HSE06 predicts that SnCdNa$_{2}$Cl$_{6}$ in R3 has an average electron effective mass of 0.72 m0. PBEsol predicts that B20 NiSi in P213 (remark: without LO-TO splitting) has a top zone-centre optical mode of 383 1/cm. In the lab, NiSi (Pnma) shows a highest zone-centre phonon of 398 cm⁻¹ (film, Raman scattering at room temperature). HISS predicts that Mn$_{3}$Cd$_{3}$Se$_{4}$Te$_{2}$ in P3m1 (in the unit cell of Mg$_{3}$Mn$_{3}$Se$_{4}$Te$_{2}$) has a maximum atom-resolved spin moment of 4.606 μ_B. vdW-DF-C09 gives AuRbF$_{6}$ in R-3 (remark: without LO-TO splitting) a top zone-centre optical mode of 593 1/cm. r2SCAN predicts that AlTi$_{4}$ in I4/m (in the unit cell of Zr$_{4}$Al) has a mean ρ$_{0}$ × λ over crystal directions of 16.76 10⁻¹⁶ Ω m², an ab-plane ρ × λ of 19.17 10⁻¹⁶ Ω m² and a (ρλ)_c of 13.39 10⁻¹⁶ Ω m². r2SCAN gives TaHf$_{2}$YO$_{8}$ in I-4m2 (in the unit cell of YGe$_{2}$TaO$_{8}$) a nearest-neighbor distance averaged over all atoms of 1.889 Å and an average Hf-site bond length (4 nearest neighbors) of 1.859 Å. r2SCAN gives HgCu$_{2}$Sr$_{2}$O$_{2}$Se$_{2}$ in I4/mmm a cell volume per atom of 18.8 Å^3/atom. r2SCAN gives Sn$_{4}$AsI$_{2}$Br$_{3}$ in C2/m a heat of formation of -0.59 eV/atom. HSE06 gives Co$_{2}$VNbTi$_{8}$ in I4/mmm a DOS within ~0.4 eV of E$_{F}$ of 1.098 states/eV per atom. MACE-MPA-0 (machine-learned potential) gives AlGa$_{4}$YN$_{6}$ in P3m1 a heat of formation of -0.72 eV/atom. r2SCAN+rVV10 predicts that Pd$_{3}$Sc$_{2}$Y in P4/mmm has a heat of formation of -0.91 eV/atom. PET-OMat-S (machine-learned potential) gives Ta2WMo2 in I4mm a C$_{44}$ of 71.14 GPa, a ν (Hill average) of 0.340, a longitudinal sound velocity v$_{l}$ (polycrystalline) of 4.894 km/s, a polycrystalline transverse sound velocity of 2.410 km/s and an elastic Debye temperature θ$_{D}$ of 315.1 K.